DFT results

When Mn2As (F-43m) is calculated with PBEsol (remark: doubtful), the lattice constant a is 5.461 Å, the density is 7.538 g/cm³, the mean distance to the nearest neighbour is 2.365 Å and the shortest distance between two atoms is 2.365 Å.
When a neutral tin-on-nickel antisite (Sn_{Ni}) in Y₁₂Ni₆Sn intermetallic (Im-3) (38-atom supercell, elemental reference states) is calculated with r2SCAN+rVV10, the defect formation energy is -0.30 eV.
We ran HSE06 on LaCo4Ga (P-6m2) (remark: doubtful: the cells may be in different spin or electronic states, so their differences needn't come from the stated change) and found that its density of states within about 0.4 eV of the Fermi level is 0.291 states/eV per atom, its spin polarisation near the Fermi level is -10.14 % and its largest spin moment on one atom is 2.109 μB. Measurements on LaCo4Ga (alloy, P6/mmm) find an ordered moment of 1.2 μB (for Co, 293 K, neutron powder diffraction).
When a neutral nitrogen vacancy (V_{N}) (site 2 of 3) in Ti₇CN₆ (C2/m) (calculated in a cell of 42 atoms) is calculated with PBEsol, the density of states within about 0.4 eV of the Fermi level is 0.389 states/eV per atom.
When a neutral calcium vacancy (V_{Ca}) in Ca₂Au₈Sn intermetallic (P-1) (33-atom supercell, elemental reference states) is calculated with r²SCAN (remark: doubtful: it includes the strain energy of another functional's geometry), the defect formation energy is 2.94 eV.
We ran PBEsol on lanthanum on the barium site (La_{Ba}) (site 1 of 2) in 6H-barium ruthenate (P6₃/mmc) (substituted fraction x = 1/6) and found that its density of states within about 0.4 eV of the Fermi level is 0.626 states/eV per atom.
When Cd₃Zn₂S₃Te₂ (Cm) is calculated with HSE06, the volume is 26.6 Å³/atom.
We ran HSE06 on the vanadium tungsten oxide VW₃O₈ (Immm) and found that its theoretical band gap is 0.00 eV.
We ran r2SCAN+D3(BJ)-ATM on a neutral Zn vacancy in ZnTiN2 (I-42d) (40-atom cell, from the pure elements) and found that its defect formation energy is 5.64 eV.
We ran HSE06 on Fe2Co5Ni3 (P3m1) (remark: doubtful: it includes the strain energy of another functional's geometry) and found that its energy of formation is 0.03 eV/atom.
We ran r2SCAN-L on a neutral He interstitial in Hf2FeSi2 (C2/m) (30-atom cell, from the pure elements) (remark: doubtful: it includes the strain energy of another functional's geometry) and found that its defect formation energy is 2.92 eV.
When gold on the nickel site (Au_{Ni}) in palladium nickel germanide PdNiGe (P4/nmm) (substituted fraction x = 1/8) is calculated with HISS, the density of states within about 0.4 eV of the Fermi level is 0.219 states/eV per atom.
We ran PBEsol on Ag substituting for Pt (site 1 of 2) in Ti6Pt7Al16 (Fm-3m) (1 in 7) and found that its substitution energy is 2.92 eV.
We ran optPBE-vdW on titanium on the tantalum site (Ti_{Ta}) in tantalum aluminum germanide Ta₄AlGe (P4/mcc) (substituted fraction x = 1/16) (remark: doubtful: it includes the strain energy of another functional's geometry) and found that its substitution energy is -0.39 eV.
We ran HSE03 on a (10-10) film of ScRuIn (about 11 Å thick (on the ordered crystal's own axes)) and found that its density of states within about 0.2 eV of the Fermi level is 0.586 states/eV per atom.
We ran PBEsol on the hafnium titanium phosphide Hf₂Ti₂P₅ (C2/m) and found that its energy of formation is -1.02 eV/atom.
When Y₂Pt₃CuGa₄ intermetallic (C222) is calculated with PBEsol, the density of states within about 0.4 eV of the Fermi level is 0.527 states/eV per atom.
When the (110) surface plane of indium telluride In₃Te (P4/mmm) (13.9 Å thick film) is calculated with BLYP, the work function is 3.74 eV.
When a sheet of Li2ReBr6 (P-31m) (1 layer) is calculated with r²SCAN (remark: not the ground state; doubtful: it includes the strain energy of another functional's geometry), the energy of formation is -1.16 eV/atom.
We ran r2SCAN+rVV10 on copper on the iron site (Cu_{Fe}) (site 2 of 6) in MnFe₉CoPt intermetallic (P4mm) (substituted fraction x = 1/18) (remark: doubtful: it includes the strain energy of another functional's geometry) and found that its substitution energy is 0.60 eV.
When a (110) film of Cd2ZnSe3 (about 8 Å thick ({21-30} on the underlying hexagonal axes), with Te for the outermost Se) is calculated with r²SCAN, the ionization energy is 5.92 eV.
When the tantalum vanadium selenide Ta₃VSe₁₀ (Pm) is calculated with HSE06+D3, the energy of mixing from V2Se5 and Ta2Se5 in the Pmmn structure is 3.742 meV/atom.
We ran PBEsol on the (11-20) surface plane of barium calcium gold arsenide BaCaAu₂As₂ (P-3m1) (4.5 Å thick film) and found that its theoretical smallest direct gap is 0.754 eV.
We ran r²SCAN on a neutral arsenic-on-nickel antisite (As_{Ni}) in SrNi₂As₂O₈ (R-3) (calculated in a cell of 52 atoms) and found that its net spin moment of the cell is 13 μB and its largest spin moment on one atom is 1.653 μB.
We ran PBEsol on a (11-20) film of barium zinc germanide BaZnGe (film thickness ~9 Å) and found that its work function is 3.00 eV.
When antimony on the tin site (Sb_{Sn}) in La₃Pd₂NiSn₃ intermetallic (P31m) (substituted fraction x = 1/9) is calculated with PET-OMAD-S (machine-learned potential), the substitution energy is -0.16 eV.
When a sheet of scandium oxybromide is calculated with HSE06, the ionization energy is 8.10 eV.
When the (100) surface of IrB (P4/nmm) (4.3 Å film) is calculated with PBEsol, the work function is 5.20 eV.
We ran PBEsol on the cesium rubidium cadmium antimonide CsRbCd₂Sb₂ (P4mm) and found that its density of states within about 0.4 eV of the Fermi level is 0.111 states/eV per atom.
When the cobalt vanadium sulfide CoV₂S₄ (C2/m) is calculated with PBEsol, the mean distance from V to its 6 nearest neighbours is 2.353 Å.
When aluminum nitride (Fm-3m) is calculated with HSEsol, the theoretical band gap is 6.03 eV. In the lab, AlN (2H, P63mc) shows a band gap of 6.2 eV (300 K).
We ran BEEF-vdW on Y₃HfNi₈ intermetallic (R3m) and found that its density of states within about 0.4 eV of the Fermi level is 0.688 states/eV per atom.